| Crystal | Symmetry | Case | Theory | Remark | Total magnetic moment per atom [μB/atom] | experiment |
|---|---|---|---|---|---|---|
| VNb3O8 | C222 | - | BLYP | - | 0.05 | - |
| EuZnSi | Immm | -1.6% biaxial strain in the (100) plane | PBEsol | - | 2.32 | - |
| Al2AgCo | P4/mmm | magnetic moments reversed on every other (001) plane | LDA | - | 0.00 | - |
| VAg3F8 | Cmcm | - | r2SCAN | - | 0.00 | - |
| Fe3Li2TeO8 | P6_3mc | at 4.5 GPa | PBE | doubtful | 0.82 | - |
| MnSr2O4 | I4/mmm | - | PBE | - | 0.43 | - |
| Y2Fe3Ge5 | Ibam | - | PBE | - | 0.20 | - |
| Co5Fe3 | Pmm2 | uniaxial [001] strain of +1.5%, laterally clamped | PBE | - | 2.11 | - |
| TaErLi | P6_3/mmc | - | LDA+U | - | 0.86 | - |
| Cr2VO6 | Cmmm | - | PBE | - | 0.56 | - |
| EuAu2B2 | Fddd | - | PBE+U | - | 1.42 | - |
| SnFe3 | P6_3/mmc | at the lattice parameters of Fe3Ge | PBEsol | - | 1.50 | SnFe3 (P63/mmc): net moment 1.7 μB/atom (at 2 K, by SQUID magnetometry, on a single crystal) |